Computed values

DFT-PBE run on cubic K2ReBr6 in Fm-3m finished: density = 4.11 g/cm³, energy above competing phases = -17 meV/atom, cohesive energy = 2.97 eV/atom; vs observed: density = 4.4 g/cm³ (J1_1 type, X-ray density)
DFT-r2SCAN run on KTmPt4 in F-43m (remark: 4f levels left out) finished: calculated band gap = 0.0 eV
DFT-HSE06 run on CsTlF3 in Fm-3m finished: calculated least direct gap = 4.32 eV, density = 5.78 g/cm³, energy above competing phases = 6 meV/atom
DFT-r2SCAN run on zincblende indium(III) nitride finished: volume = 16 Å³/atom; vs observed: InN (P63mc): volume = 15.39 Å³/atom (diffraction)
r2SCAN+U+rVV10 run on LiMnPO4·3H2O in P3 (remark: the magnetic order is undecided) finished: net moment = 0.0 μB/atom
r2SCAN+U run on CoGeWO6 in P4_2nm finished: lesser of the donor's d share of the valence edge and the acceptor's d share of the conduction edge = 57 %
DFT-PBE run on zincblende magnesium telluride finished: calculated least direct gap = 2.33 eV; vs observed: band gap = 3.5 eV (quoted in the Experimental column of Table 1)
r2SCANh run on BaCdSe2 in I4/mcm finished: volume = 28 Å³/atom